Calculated properties

* ScZn3B in Pm-3m: PET-MAD-S 1.6 (machine-learned potential) lowest optical phonon at the zone centre (negative if imaginary) -172.0 cm⁻¹
* Ag2Se in I4/mmm: SevenNet-0 (machine-learned potential) (remark: doubtful) shear modulus (Hill average) 3.42 GPa, Young's modulus (Hill average) 10.06 GPa, energy relative to the Cmcm structure 21.50 meV/atom, Poisson's ratio (Hill average) 0.469, longitudinal speed of sound in a polycrystal 2.828 km/s, transverse speed of sound in a polycrystal 0.687 km/s
* K2Sn2PSb in P3m1: rev-vdW-DF2 (remark: without LO-TO splitting) highest zone-center phonon 262 cm-1
* FeIr in R-3m, +3% equibiaxial strain in (0001): DFT-PBE largest spin moment on one atom 2.631 μB
* NaCl-type TiS: DFT-PBEsol density of states within about 0.2 eV of the Fermi level 1.031 states/eV per atom, mean Fermi velocity 5.334 10⁵ m/s
* AlB3N4 in Pmm2: PET-OMAD-S+D3(BJ) (machine-learned potential) volume 10.3 Å³/atom
* LaIrIn5 in P4/mmm, -0.8% equibiaxial strain in (001): LDA (VWN)+SOC density of states within about 0.2 eV of the Fermi level 0.332 states/eV per atom
* CuInP2Se6, nanosheet, uniaxial Δa/a_0 = +2%, with a the shortest lattice vector: DFT-PBEsol energy relative to the unstrained cell 1.979 meV/atom, uniaxial stress, positive in tension 0.921 N/m
* LiNbO3-type ZnSnO3: SevenNet-l3i5 (machine-learned potential) volume 11.7 Å³/atom
* CuAu-ordered Ga2PAs in P-4m2, on the lattice of Al2PAs: DFT (LDA) calculated band gap 0.94 eV [experimental value: unstrained Ga2PAs (alloy, F-43m): band gap = 2.0 eV (300 K)]
* AuAlSbCl in R3m, P = 1.5 GPa: DFT-PBE lattice constant a 4.048 Å, lattice constant c 20.46 Å, density 6.541 g/cm³, mean distance to the nearest neighbour 2.735 Å, mean distance from the Al site to its 9 nearest neighbours 3.122 Å
* LiInO2 in I41/amd, +1.5% biaxial strain in the (001) plane: DFT-PBEsol strain normal to the (001) plane -2.154 %
* CdSiNSb in P3m1: PW91 volume 21.8 Å³/atom
* Li4MoO4 in I4/m: DFT-PBE volume 10.6 Å³/atom
* AlCu in R-3m, +0.5% strain applied along the [0001] axis: DFT-PBE volume 13.8 Å³/atom [experimental value: unstrained AlCu (C2/m): volume = 14.03 Å³/atom (diffraction)]
* ordered CsPbCl1.5Br1.5 in P-4m2, +2% equibiaxial strain in (001): PET-OMAD-S (machine-learned potential) energy relative to the unstrained cell 4.924 meV/atom, mean in-plane stress, positive in tension 1.006 GPa
* Rb2PtSi2 in P-3m1: HSE06@PBE calculated band gap 0.41 eV
* ordered BiSbS1.5Te1.5 in Cm, -0.75% strain applied along the [010] axis: PET-MAD-S 1.6+D3(BJ) (machine-learned potential) energy relative to the unstrained cell 0.260 meV/atom, uniaxial stress, positive in tension -0.385 GPa
* CaCu2O2 in I4_1/amd: DFT-PBE static dielectric constant 45.9
* PtBiSb in R3, -1.5% biaxial strain in the (0001) plane: DFT (LDA) density of states within about 0.4 eV of the Fermi level 0.285 states/eV per atom
* TaMoCo3Ni3 in Pm: EAM (force field) lowest optical phonon at the zone centre (negative if imaginary) 64.16 cm⁻¹
* Ba2CaHf3O9 in Cmmm: MACE-MPA-0 (machine-learned potential) lowest optical phonon at the zone centre (negative if imaginary) -130.1 cm⁻¹
* YLuSi2O7 in C2, +1.6% strain applied along the [001] axis: DFT-PBEsol electron effective mass 0.47 m_e
* ordered Sn0.75Si0.25O2 in C2/m: PBE0@PBE calculated smallest direct gap 3.493 eV
* Ta4Co7Cu in C2/m: DFT-PBE density of states within about 0.4 eV of the Fermi level 1.326 states/eV per atom
* CoPdNi2 in I-4m2: DFT-PBEsol volume 11.5 Å³/atom
* ThSbS in P4/nmm: SevenNet-0 (machine-learned potential) lowest optical phonon at the zone centre (negative if imaginary) 40.07 cm⁻¹
* ordered In1.5Al0.5O3 in R3, -1% equibiaxial strain in (10-10): DFT (LDA) electron effective mass 0.23 m_e
* Cs2Al2SO3 in R-3m, -0.75% biaxial strain in the (0001) plane: DFT-PBE strain normal to the (0001) plane 0.423 %
* Ti4CN2 in I4/mmm: LAK calculated band gap 0.00 eV
* SnGeSiN4 in Pm, +1% equibiaxial strain in (001): HSE06@PBE calculated smallest direct gap 2.796 eV
* Ti5Ga4 in P6_3/mcm, -0.8% equibiaxial strain in (0001): DFT-PBEsol density of states within about 0.4 eV of the Fermi level 1.047 states/eV per atom, energy relative to the unstrained cell 1.805 meV/atom, mean in-plane stress, positive in tension -2.407 GPa